DFT results

rev-vdW-DF2 predicts that K3NaSe8Sn3 (space group P4/nbm) has a formation energy of -0.78 eV/atom.
revPBE gives spinel CdEr2S4 a formation energy of -1.65 eV/atom.
MS2 gives AlB2-type B2V (space group P6/mmm) a formation energy of -0.71 eV/atom. Experiment gives B2V (P6/mmm) a formation enthalpy of -212.1 kJ/mol (298 K, solute-solvent drop calorimetry).
optB88-vdW gives matlockite-type BiClO a formation energy of -1.49 eV/atom. As measured, it has a formation enthalpy of -366.9 kJ/mol, or -1.268 eV/atom (tetragonal, 298 K).
revPBE predicts that La3Ni (space group Pnma) has a formation energy of -0.19 eV/atom. As measured, it has a formation enthalpy of -0.135 eV/atom.
HSE06 predicts that B1 BrLi has a formation energy of -1.67 eV/atom. Measurements on it find a formation enthalpy of -83.7 kcal/mol (single crystal, 298 K).
r²SCANh gives calciotantite (CaO11Ta4) a formation energy of -3.23 eV/atom.
BEEF-vdW predicts that Co2Na7O6 (space group C2/c) has a formation energy of -1.32 eV/atom.
RPBE predicts that LiMgO4V (space group Cmcm) has a formation energy of -2.40 eV/atom.
r²SCAN+D4 predicts that rutile FeF2 (space group P42/mnm) has a formation energy of -2.40 eV/atom. Measurements on it find a formation enthalpy of -712 kJ/mol (298 K, thermochemical tables).
PBEsol predicts that CuIn3K2Se6 (space group C2/c) has a formation energy of -0.73 eV/atom.
LDA predicts that CdCsInTe3 (space group C2/c) (remark: it relaxed far from the starting structure) has a formation energy of -0.60 eV/atom.
PBEsol gives Na6OS8Si3 (space group P2_1/c) a formation energy of -1.21 eV/atom.
optB88-vdW gives AlCCr2 MAX phase (space group P6_3/mmc) a formation energy of -0.20 eV/atom.
LDA predicts that S4TaTl3 (space group I-43m) has a formation energy of -0.61 eV/atom.
PBE0 predicts that epsilon-I4Te has a formation energy of -0.12 eV/atom. When I4Te (phase not stated) is measured, the formation enthalpy is -42.16 kJ/mol, or -0.08739 eV/atom (298.15 K, e.m.f.).